First-principles data

[DFT-PBE] O3 Sr1 Zr1 (Amm2, No. 38): V/N = 15 Å³/atom; vs experiment: O3 Sr1 Zr1 (Pnma): volume 13.79 Å³/atom (diffraction)
[PET-OMAD-S (machine-learned potential)] C1 N2 Nb3 (C2/m, No. 12), -2.25% equibiaxial strain in (001): V/N = 10 Å³/atom
[DFT (LDA)] Ca2Mg4AsBi3 (Cm): V/N = 27 Å³/atom
[DFT-PBEsol] Ga1 In3 N4 (P3m1, No. 156), +1% equibiaxial strain in (0001): V/N = 15 Å³/atom